Computed values

When Mg(NO3)2 in Pa-3 is calculated with HSE (remark: with a line 84% as strong at 141 cm⁻¹), the frequency of the strongest Raman line in HSE06 is 1181 cm⁻¹.

When LiCuO2 in C2/m is calculated with HSE, the frequency of the strongest Raman line in HSE06 is 653 cm⁻¹, the scattering efficiency of the strongest Raman line above 50 cm⁻¹ in HSE06 is 2228.6 10⁻⁹ per cm and steradian, the scattering efficiency of all the Raman lines above 50 cm⁻¹, longitudinal ones aside, in HSE06 is 3342.4 10⁻⁹ per cm and steradian, the share of the strongest Raman line in the spectrum's area, in HSE06 is 67 % and the highest vibration at Γ, without the longitudinal shift, in HSE06 is 696 cm⁻¹.

When KO2 in Cmce is calculated with HSE06+D3, the frequency of the strongest Raman line in HSE06 is 148 cm⁻¹, the scattering efficiency of the strongest Raman line above 50 cm⁻¹ in HSE06 is 201.0 10⁻⁹ per cm and steradian, the scattering efficiency of all the Raman lines above 50 cm⁻¹, longitudinal ones aside, in HSE06 is 299.3 10⁻⁹ per cm and steradian, the share of the strongest Raman line in the spectrum's area, in HSE06 is 67 % and the highest vibration at Γ, without the longitudinal shift, in HSE06 is 1289 cm⁻¹. Experiment gives KO2 (I4/mmm) a highest zone-centre phonon of 1146 cm⁻¹ (single crystal, Raman).

We ran HSE on Sr3NiO4 in Pmmm and found that its frequency of the strongest Raman line in HSE06 is 563 cm⁻¹, its scattering efficiency of the strongest Raman line above 50 cm⁻¹ in HSE06 is 88.1 10⁻⁹ per cm and steradian, its scattering efficiency of all the Raman lines above 50 cm⁻¹, longitudinal ones aside, in HSE06 is 128.7 10⁻⁹ per cm and steradian, its share of the strongest Raman line in the spectrum's area, in HSE06 is 68 % and its highest vibration at Γ, without the longitudinal shift, in HSE06 is 584 cm⁻¹.